DFT (PBEsol) run on orthorhombic FeMnNi (Fmm2) finished: electronic density of states near the Fermi level (within about 0.4 eV) = 1.365 states/eV per atom, largest local spin magnetic moment μ_spin = 2.043 μ_B
DFT-LDA run on rhombohedral MgAl (R-3m) finished: electronic density of states near the Fermi level (within about 0.4 eV) = 0.416 states/eV per atom
DFT (PBE) run on orthorhombic NbO2 (Pbca), -1% equibiaxial strain in (001) finished: electronic density of states near the Fermi level (within about 0.4 eV) = 0.546 states/eV per atom, strain energy E_s = 3.283 meV atom⁻¹, mean in-plane stress (negative in compression) = -4.609 GPa
WC run on pyrochlore Y2Mo2O7 finished: electronic density of states near the Fermi level (within about 0.4 eV) = 0.301 states/eV per atom, spin polarisation near the Fermi level = 75.72 %, largest local spin magnetic moment μ_spin = 1.331 μ_B
DFT-LDA run on Co6Pd (P-3m1) finished: electronic density of states near the Fermi level (within about 0.4 eV) = 1.065 states/eV per atom, spin polarisation near the Fermi level = -37.21 %, largest local spin magnetic moment μ_spin = 1.666 μ_B
DFT (PBEsol) run on monoclinic Fe3Se4 (C2/m), NSP calculation finished: electronic density of states near the Fermi level (within about 0.4 eV) = 0.931 states/eV per atom, ΔE relative to the FM-initialized calculation = 0.10 meV per Fe atom
r²SCAN+rVV10 run on orthorhombic Re2S3Te (Imm2), keeping the W2S3Te lattice finished: electronic density of states near the Fermi level (within about 0.4 eV) = 0.558 states/eV per atom
DFT (PBEsol) run on V3TaNb2C6 (P-6) finished: electronic density of states near the Fermi level (within about 0.4 eV) = 0.526 states/eV per atom
DFT (PBE) run on cubic CuO2 (Fd-3m), at 4 GPa finished: electronic density of states near the Fermi level (within about 0.4 eV) = 0.778 states/eV per atom, spin polarisation near the Fermi level = 62.19 %, largest local spin magnetic moment μ_spin = 0.335 μ_B
optB86b-vdW run on Sn5SSe5Te4 (P3m1), on the lattice of Pt5SSe5Te4 (remark: doubtful: the average over energy may be far from the value at the Fermi level itself, and can even change the other way) finished: electronic density of states near the Fermi level (within about 0.4 eV) = 0.366 states/eV per atom
DFT (PBE) run on beta-pyrochlore CsOs2O6, -3% equibiaxial strain in (001) finished: electronic density of states near the Fermi level (within about 0.4 eV) = 0.601 states/eV per atom, strain energy E_s = 22.84 meV atom⁻¹, mean in-plane stress (negative in compression) = -8.490 GPa
DFT (PBEsol) run on rock-salt GdS finished: electronic density of states near the Fermi level (within about 0.4 eV) = 0.851 states/eV per atom, largest local spin magnetic moment μ_spin = 6.722 μ_B
DFT (PBE) run on trigonal Pd5Hg (P3m1), +0.5% equibiaxial strain in (11-20) (remark: doubtful) finished: electronic density of states near the Fermi level (within about 0.4 eV) = 1.244 states/eV per atom
DFT (PBE) run on PbSi7 (Pm) finished: electronic density of states near the Fermi level (within about 0.4 eV) = 0.081 states/eV per atom
TPSS run on hexagonal Hf6AlSiC4 (P-6m2), keeping the Ti6AlSiC4 lattice finished: electronic density of states near the Fermi level (within about 0.4 eV) = 0.259 states/eV per atom
DFT (PBE) run on trigonal Pt2MnSe3 (P-3m1) finished: electronic density of states near the Fermi level (within about 0.4 eV) = 0.299 states/eV per atom, spin polarisation near the Fermi level = -38.26 %, largest local spin magnetic moment μ_spin = 4.309 μ_B
GFN1-xTB (tight binding) run on WMoS4 (Pm), +2.4% biaxial strain in the (001) plane, other dimensions held finished: electronic density of states near the Fermi level (within about 0.4 eV) = 0.356 states/eV per atom
DFT (PBE) run on monoclinic PdAu4Cu3Sn4 (C2/m), ε_[001] = -1.2%, uniaxial finished: electronic density of states near the Fermi level (within about 0.4 eV) = 0.337 states/eV per atom
DFT (PBE) run on orthorhombic SnGeTe4 (Cmc21) finished: electronic density of states near the Fermi level (within about 0.4 eV) = 0.424 states/eV per atom
r²SCAN+D3(BJ)-ATM run on TaMo2N3 (P-6m2), +2% uniaxial strain along [0001] finished: electronic density of states near the Fermi level (within about 0.4 eV) = 0.400 states/eV per atom, uniaxial stress (+ tensile, − compressive) = 13.40 GPa
DFT (PBE) run on orthorhombic Li7Pb2 (Cmmm), ε_[100] = +1.5%, uniaxial finished: electronic density of states near the Fermi level (within about 0.4 eV) = 0.215 states/eV per atom
vdW-DF2 run on monoclinic ZrTaNb4N6 (C2/m), -1% equibiaxial strain in (100) finished: electronic density of states near the Fermi level (within about 0.4 eV) = 0.326 states/eV per atom
DFT (PBE) run on hexagonal LuRe6Sn6 (P6/mmm) finished: electronic density of states near the Fermi level (within about 0.4 eV) = 0.796 states/eV per atom
DFT (PBEsol) run on Ca2RuO4 (Cmce), -2% biaxial strain in the (001) plane finished: electronic density of states near the Fermi level (within about 0.4 eV) = 0.429 states/eV per atom, spin polarisation near the Fermi level = -13.81 %, largest local spin magnetic moment μ_spin = 0.801 μ_B [expt.: unstrained Ca2RuO4 (S-Pbca (insulating)): ordered moment = 1.3 μB (for Ru, neutron powder diffraction)]